crystal & space group & case & expt. & theory & remark & atomic volume [Å^3/atom] \\
\hline
V2SiGe & P21 & - & - & PET-OMAD-S (machine-learned potential) & - & 13.4 \\
Cu2ZnSiSeSTe2 & Cm & - & - & HSE06 hybrid DFT & - & 23.3 \\
Hf2ZrVZn2Ga2 & C222 & - & - & DFT (PBEsol) & - & 16.5 \\
BaInAl intermetallic & I4/mmm & - & - & optB88-vdW & - & 31.6 \\
Mo3Cu intermetallic & Cmmm & - & - & AM05 & - & 14.5 \\
GeSi6C & R3m & uniaxially strained by +2.4% along [1-100] & - & DFT-LDA & - & 17.7 \\
MnGa intermetallic & P213 & - & - & HSE06 hybrid DFT & doubtful & 16.8 \\
ordered Hg0.8Zn0.2S & I-4m2 & - & - & r2SCAN+D3(BJ) & - & 24.2 \\
Cu2CdSiSTe2Se & Cm & - & - & DFT (PBEsol) & - & 23.6 \\
PbS & P21/m & at 3 GPa & PbS (Fm-3m) at ambient pressure: volume 26.15 Å³/atom (diffraction) & DFT (PBEsol) & - & 26.2 \\
MgCuAl intermetallic & Imma & pressure: 15 GPa & - & r2SCAN meta-GGA & - & 13.7 \\
strontium arsenide Sr3As2 & P-3m1 & - & - & DFT (PBEsol) & - & 31.6 \\
ZrAgGa intermetallic & Amm2 & - & - & SevenNet-l3i5 (machine-learned potential) & - & 18.7 \\
Ta3Mn3Ir3Al2Tl & Imm2 & under biaxial strain of -1.5% in the (001) plane & - & r2SCAN+rVV10+SOC & - & 14.3 \\
AgAuNi10 intermetallic & C2/m & - & - & HSE06 hybrid DFT & doubtful: the cell isn't fully relaxed & 12.5 \\
rubidium lithium rhodium bromide Rb2LiRhBr6 & P-3m1 & - & - & r2SCAN meta-GGA & - & 30.3 \\
ordered Ga0.5Al0.5N & P4/mmm & - & - & r2SCAN meta-GGA & - & 8.8 \\
Zr2CrFe3 intermetallic & R-3m & - & - & r2SCAN meta-GGA & not the ground state; doubtful & 15.2 \\
WPt5 intermetallic & P-62m & pressure: 4.5 GPa & - & HSE12s & - & 14.8 \\
strontium tin oxide Sr2SnO4 & Cmce & under biaxial strain of -1% in the (100) plane & - & DFT (PBEsol) & - & 14.6 \\
Ni2CuSn intermetallic & P63/mmc & - & Ni2CuSn (Fm-3m): volume 13.05 Å³/atom (diffraction) & PET-OMat-S (machine-learned potential) & - & 14.2 \\
Cd3Zn2Se2Te3 & Imm2 & under biaxial strain of +1% in the (010) plane & - & r2SCAN meta-GGA & - & 30.2 \\
vanadium antimonide VSb2 & I4/mcm & - & volume 20.18 Å³/atom (293 K, diffraction) & MACE-MPA-0 (machine-learned potential) & - & 20.3 \\
Ir & R-3m & - & Ir (Fm-3m): volume 14.15 Å³/atom (diffraction) & HSE06 hybrid DFT & - & 14.0 \\